First-principles data

According to r2SCAN+rVV10, the (010) surface of LaTe3 (space group Cmcm) (ending in 2 Te over La) has a WF of 5.2 eV. As measured, LaTe3 (Cmcm) has a work function of 4.7 eV (film, 20 nm, (010) face, Kelvin probe force microscopy immediately after exfoliation).

At the r²SCAN level, a (101) slab of calcium iridium carbide Ca3Ir2C (space group No. 15) (outermost layer Ca, subsurface Ir) shows a WF of 3.0 eV.

At the r²SCAN level, a (20-1) slab of lanthanum silver silicide La2AgSi2 (space group No. 12) (outermost layer Si, subsurface La) shows a WF of 2.5 eV.

At the r²SCAN level, the (101) surface of DyCr2Si2 (space group I4/mmm) (ending in half a plane of Dy over Cr) shows a WF of 2.9 eV.